First-principles data

r²SCAN+rVV10 predicts that Nb₂CSe₂ in P6₃mc, No. 186 has a crystallographic density D_x of 6.82 g/cm3, an energy above the lowest-energy combination of other phases of -47 meV per atom, a cohesive energy E_c of 6.26 eV/atom and a DOS(E_F) of 0.03 per eV per atom.

r²SCAN gives IrPd2Al2Pb in I4/mmm a shear modulus of 38 GPa and a modulus of elasticity in tension of 98 GPa.

r²SCAN+rVV10 gives GaAl3Sb2As2 in P-4m2 a crystallographic density D_x of 4.40 g/cm3, an energy above the lowest-energy combination of other phases of 32 meV per atom and a cohesive energy E_c of 3.63 eV/atom.

r²SCAN predicts that Pb₂ThO₄ in R3̄m, No. 166 has a crystallographic density D_x of 8.78 g/cm3, an energy above the lowest-energy combination of other phases of 71 meV per atom and a cohesive energy E_c of 5.72 eV/atom.

r²SCAN gives Mn3Pd6Bi in C2/m an atomic volume of 15.9 A^3/atom.

r²SCAN predicts that Sr₂NiO₄ in I4/mmm, No. 139 has a shear modulus of 48 GPa and a modulus of elasticity in tension of 129 GPa.

r²SCAN gives GeO(SO4) in C2/c a crystallographic density D_x of 3.95 g/cm3, an energy above the lowest-energy combination of other phases of 25 meV per atom and a cohesive energy E_c of 4.42 eV/atom.

r²SCAN gives zircon-type yttrium arsenate in I4₁/amd, No. 141 a crystallographic density D_x of 4.81 g/cm3, an energy above the lowest-energy combination of other phases of -188 meV per atom and a cohesive energy E_c of 5.65 eV/atom. As measured, it has a density of 4.85 g/cm³ (chernovite (zircon type)).

r²SCAN gives the (010) surface of Sr₂ZnHfO₅ in Ima2, No. 46 a γ_surf of 1.15 J m-2.

HSE06 gives δ-yttrium disilicate in Pnma, No. 62 a calculated minimum direct band gap of 7.02 eV and a calculated energy gap including spin-orbit interaction of 7.02 eV.

r²SCAN gives MgRhSn₂ in Cmcm, No. 63 a formation enthalpy of -0.40 eV/atom.

r²SCAN predicts that TiW₂Cr₂Co₅Ge₅ in Imm2, No. 44 has a net magnetization of 0.00 μB per atom.

r²SCAN gives η-diiron carbide a formation enthalpy of 0.20 eV/atom. As measured, Fe2C (phase not stated) has a formation enthalpy of 4.93 kcal/mol (298 K).

G0W0 from r²SCAN (with r²SCAN's spin-orbit coupling added) predicts that Ba₂HfZrO₆ in Fm3̄m, No. 225 has a calculated G0W0+SOC direct band gap of 5.38 eV and a calculated difference between the direct and fundamental band gaps (G0W0+SOC) of 0.00 eV.

HSE06+D3 predicts that GaClF₂ in P1̄, No. 2 has an atomic volume of 17.8 A^3/atom.

r²SCAN+rVV10 predicts that the (100) surface of SnMoO₄F₂ in P1̄, No. 2 has a semi-local DFT ionization potential (IP) of 9.52 eV and a depth of the conduction band minimum below the vacuum level in semilocal DFT of 6.26 eV.

r²SCAN gives CoPt in Pmma, No. 51 an atomic volume of 13.4 A^3/atom. As measured, CoPt (P4/mmm) has a volume of 13.34 Å³/atom (diffraction).

HSE06, as a correction to r²SCAN+rVV10 predicts that the (110) surface of zinc-blende indium arsenide has an IP (HSE06) of 5.17 eV and an electron affinity χ of the lowest-energy surface calculated with HSE06 of 4.57 eV. When the (110) surface of InAs (F-43m) is measured, the ionisation energy is 5.42 eV ((110) face) and the electron affinity is 4.9 eV (single crystal, (110) face, photoelectric threshold minus gap).

r²SCAN predicts that the (110) surface of Ca₄Rh₃H₁₂ in Im3̄m, No. 229 (alternative termination) has a γ_surf of 0.89 J m-2.

r²SCAN+rVV10 gives Zr₁₅Zn₂AlSb₂ in R3̄m, No. 166 a mean formation energy of a set of vacancies of 1.72 eV.

r²SCAN gives Rb₂NpO₄ in I4/mmm, No. 139 a calculated band-gap energy of 1.67 eV.

r²SCAN gives MgZr₂Ta₃C₆ in C2/m, No. 12 an atomic volume of 11.8 A^3/atom.

r²SCAN gives Th2MoTc2CoSi4 in Ibam an atomic volume of 17.4 A^3/atom.

r²SCAN gives Fe5As2Te2 in P42/m a crystallographic density D_x of 7.07 g/cm3, a cohesive energy E_c of 3.74 eV/atom and a DOS(E_F) of 0.483 per eV per atom.

HSE06 predicts that BaCa₅YBi₂AlO₆ in Cmcm, No. 63 has a calculated minimum direct band gap of 1.74 eV.

HSE06+D3 gives In₅SnSb₃Te in P1, No. 1 a calculated band-gap energy of 0.53 eV.

r²SCAN gives the (110) surface of PbCd₅O₄(BO₃)₂ in Pnma, No. 62 a γ_surf of 0.75 J m-2.

r²SCAN+rVV10 gives Be₂AlPN₄ in Pmn2₁, No. 31 a formation enthalpy of -1.36 eV/atom.

HSE06 predicts that BeAuF₇ in P3, No. 143 has a calculated band-gap energy of 3.11 eV.

r²SCAN predicts that Mg₂₆O₂₅ in Pmmm, No. 47 has a net magnetization of 0.00 μB per atom.

r²SCAN predicts that magnesium tungstate (MgWO₄) in Pbcn, No. 60 has a shear modulus of 64 GPa and a modulus of elasticity in tension of 163 GPa.

LDA gives rock-salt tantalum carbide a formation enthalpy of -0.69 eV/atom. Measurements on it find a formation enthalpy of -34 kcal/mol, or -0.737 eV/atom (cubic face-centered).